DFT results

Sb3Se3O2 (I4/mmm, #139)
functional: MACE-MPA-0+D3(BJ) (machine-learned potential)
volume: 20.9 Å³ per atom

C2H4N4 (P2_1/c, #14)
functional: vdW-DF-cx
formation energy: -0.08 eV per atom

Pd3TaTeSe7 (Pm, #6), in the Pt3TaTeSe7 lattice
functional: rVV10
mean distance to the nearest neighbour: 2.571 Å
mean distance from the Pd site to its 6 nearest neighbours: 2.623 Å

PdAu (R-3m)
functional: PBEsol
volume: 15.7 Å³ per atom

PbPtN (P4_2/mmc, #131)
functional: LDA
elastic constant C33: 85.91 GPa
elastic constant C44: 7.86 GPa
Poisson's ratio (Hill average): 0.412

Cs2PbBr4 (C2/m)
functional: rev-vdW-DF2
remark: doubtful: it includes the strain energy of another functional's geometry
formation energy: -1.67 eV per atom

silicon mononitride (SiN) (Pnnm, #58), pressurized to 8 GPa
functional: LDA
volume: 11.4 Å³ per atom

LaY3Ge2Mo2O16 (C2, #5)
functional: TASK
remark: doubtful
mean electron effective mass: 2.62 electron masses

KNaBeGeCl6 (R3, #146), biaxial ε_∥ = +1%, (0001) plane
functional: PET-OMat-S+D3(BJ) (machine-learned potential)
volume: 27.5 Å³ per atom

triclinic copper(II) tungstate (P-1, #2), +3% axial strain in the [001] direction
functional: rSCAN
density of states within about 0.4 eV of the Fermi level: 0.333 states/eV per atom

pyrochlore lead metastannate, pressurized to 4 GPa
functional: r2SCAN
volume: 14.6 Å³ per atom
lab value: PbSnO3 (Fd-3m) at ambient pressure: volume 15.39 Å³/atom (diffraction)

PdSeBr (C2/m, #12), in the PdSBr lattice
functional: r²SCAN+rVV10
remark: doubtful
hole mass (harmonic mean over directions): 1.385 m_e